formula	symmetry	system	experiment	functional	remark	result
Sn2ZnS3	P-3m1	-	-	GGA-PBE	without LO-TO splitting	top zone-centre optical mode 240 cm-1
Sn<sub>2</sub>Ge<sub>2</sub>Se<sub>3</sub>Te	Pm	uniaxial [010] strain of +1.6%	-	GLLB-SC	-	harmonic mean of the directional hole effective masses 0.271 m_0
Cs<sub>2</sub>PdC<sub>2</sub>	P-3m1	-	a = 5.624 Å (X-ray powder diffraction)	DFT-LDA	-	ρ 4.902 g/cm^3; mean nearest-neighbour distance 2.178 Å; unit-cell edge length a 5.458 Å; unit cell dimension c 5.203 Å; mean bond length between the Cs site and its 12 nearest neighbours 3.557 Å
In4AsN3	P-43m	+1.5% uniaxial strain along [001]	-	DFT-LDA	-	atomic volume 18.0 Å3/atom
TiSnSe<sub>4</sub>	P3m1	P3m1 ordering, 50% unlike pairs	-	DFT-LDA	-	computed bandgap energy 0.00 eV
InGaN<sub>2</sub>	P3m1	-	In0.5Ga0.5N (alloy, wurtzite, P63mc): band gap 1.75 eV (film, 295 K, optical absorption)	GW (G0W0 from PBE)	-	computed smallest valence-to-conduction band gap at the same k-point 0.605 eV
LiAgF<sub>2</sub>	I-42d	-	-	GGA-PBEsol	-	computed bandgap energy 1.16 eV
Fe3Ge	Pm-3m	-	net moment 1.65 μB/atom (by magnetisation measurements)	GGA-PBEsol	-	magnetization M 1.56 μB/atom
rock-salt FeO	-	-	ordered moment 4.03 μB (for Fe, for the composition Fe₀.₉₉O, at 8 K, by neutron diffraction, on a powder)	revPBE	-	DOS within ~0.2 eV of E<sub>F</sub> 0.675 states/eV per atom; mean carrier speed at the Fermi energy 3.056 10⁵ m/s; spin polarization around the Fermi energy -98.97 %; largest atomic spin magnetic moment 3.531 μB
TaWMoP<sub>3</sub>	Cm	-	-	GGA-PBEsol	-	DOS within ~0.2 eV of E<sub>F</sub> 0.484 states/eV per atom
TlGaPAs	Pmm2	on the lattice of TlInPAs	-	GGA-PBE	-	mean nearest-neighbour distance 2.606 Å; mean bond length between the Ga site and its 4 nearest neighbours 2.574 Å
CdMnSiO5	C2/c	-	-	r²SCAN	-	magnetization M 0.37 μB/atom
In<sub>3</sub>GaN<sub>3</sub>As	Pm	uniaxial [100] strain of -3.6%	-	r²SCAN	-	atomic volume 16.9 Å3/atom
BaLaInO4	I4mm	-	-	GGA-PBE	-	m<sub>e</sub>* 0.68 m_0
2H-Au	-	+0.5% (11-20) biaxial strain	unstrained Au (Fm-3m): band gap 0 eV (a metal, no gap)	optB88-vdW	-	computed bandgap energy 0.00 eV
Ti5CN4	R-3m	on the lattice of Zr5CN4	-	revPBE	-	DOS within ~0.2 eV of E<sub>F</sub> 0.582 states/eV per atom
Ca<sub>2</sub>H<sub>3</sub>PO<sub>6</sub>	P-62m	-	-	r2SCAN+D3(BJ)-ATM	doubtful	harmonic mean of the directional hole effective masses 1.704 m_0
HfTa<sub>4</sub>W<sub>2</sub>C<sub>7</sub>	R3m	-1.5% (0001) biaxial strain	-	r²SCAN	-	DOS within ~0.4 eV of E<sub>F</sub> 0.314 states/eV per atom; strain-induced change in total energy 9.257 meV per atom; average in-plane stress (σ<sub>xx</sub> + σ<sub>yy</sub>)/2 (tensile > 0) -9.318 GPa
LiNiO<sub>2</sub>	C2/m	-	-	GGA-PBEsol	-	magnetization M 0.25 μB/atom
PtS	P42/mmc	+2% biaxial strain in the (001) plane, other dimensions held	unstrained PtS (P42/mmc): optical gap 0.8 eV (300 K, direct)	HSE06@PBE	doubtful: the step to a band edge, which was taken from another method's bands, may not hold here	computed smallest valence-to-conduction band gap at the same k-point 1.557 eV
LaLi2In	Fm-3m	at 2 GPa	-	GGA-PBE	-	DOS within ~0.2 eV of E<sub>F</sub> 0.278 states/eV per atom; mean carrier speed at the Fermi energy 3.753 10⁵ m/s
enargite-type Cu<sub>3</sub>PS<sub>4</sub>	-	+2.25% shear, axes [100] and [001]	-	PBE0	-	computed smallest valence-to-conduction band gap at the same k-point 3.054 eV
SiGe<sub>5</sub>N<sub>8</sub>	Cc	(001) biaxial strain, ε<sub>∥</sub> = -2.4%, ε<sub>⊥</sub> = 0	-	GGA-PBEsol	-	computed smallest valence-to-conduction band gap at the same k-point 3.302 eV
rock-salt InN	-	-	InN (P63mc): volume 15.39 Å³/atom (diffraction)	GGA-PBE	-	atomic volume 13.1 Å3/atom